First-principles data

Crystal	Symmetry	Case	Method	Remark	Theoretical electronic band gap [eV]	experiment
WTe3	Cmcm	-	HSE06 hybrid DFT	-	0.00	-
palmierite-type Ba3Nb2O8	R-3m	-	HSE12s	-	6.39	-
SnZn2F6	P-62m	-	DFT-LDA	-	2.84	-
Ba2Cu4Sn2SeS5Te2	P1	-	M06-SX	-	1.88	-
Ti2Cu3	P4/nmm	biaxially strained by +3.6% in the (001) plane	r²SCAN+D3(BJ)	-	0.00	-
MgAg2GeSe4	I-42m	-	PBEsol+D3(BJ)	doubtful: the gap is so narrow that the bands may be crossed or inverted	0.09	-
Pd2AgCu2In	P-6m2	pressurized to 12 GPa	HSE06 hybrid DFT	-	0.00	-
IrRh2CoAl4	R-3m	-	HSEsol	-	0.00	-
Be5Fe	F-43m	+3% uniaxial strain along [001]	PBEsol+DMFT	-	0.00	-
Ta3NbW2C3	P3m1	P3m1 order with 25% unlike pairs	DFT-LDA	-	0.00	-
RbKNaP	P63mc	-	HSEsol	-	0.85	-
Zr3NbGa2C2	P3m1	-	OFR2	-	0.00	-
C10H15N3S8	P1	-	r²SCAN+D4	-	1.74	-
silica (SiO2)	Imma	-	DFT (PBEsol)	-	2.14	SiO2 (amorphous, fused silica): band gap = 9.0 eV (298 K)
ReSeTe	P-1	-	mTASK	-	1.02	-
87R-silicon carbide	-	+2.4% biaxial strain in (0001), no Poisson relaxation	mBEEF	-	2.37	unstrained SiC (6H, P63mc): band gap = 3.0 eV (UV-Vis-NIR transmission)
YNi4B	P6/mmm	at 7.5 GPa	DFT (PBEsol)	-	0.00	YNi4B (P6/mmm) at ambient pressure: band gap = 0 eV (a metal, no gap)
Y3GaO6	Cmc21	-	HSEsol	-	5.35	band gap = 5.49 eV (powder, UV-visible absorption)
C4H4As8	P21/c	at 6 GPa	r²SCAN+D3(BJ)-ATM	-	0.00	-
ordered Be3Cd0.5Hg0.5S4	F-43m	-	r2SCAN meta-GGA	-	2.88	-
Fe4NiGa2	R-3m	+1.5% biaxial strain in (0001), no Poisson relaxation	r2SCAN meta-GGA	-	0.00	-
AgTeS2	Pmn21	at 4 GPa	DFT-LDA	-	0.00	-
AgInTe2	P21	-	B1WC	-	0.72	AgInTe2 (I-42d): band gap = 1.0 eV
Pb3Hg3S2Te4	P3m1	keeping the Cd3Hg3S2Te4 lattice	HSE06 hybrid DFT	-	0.00	-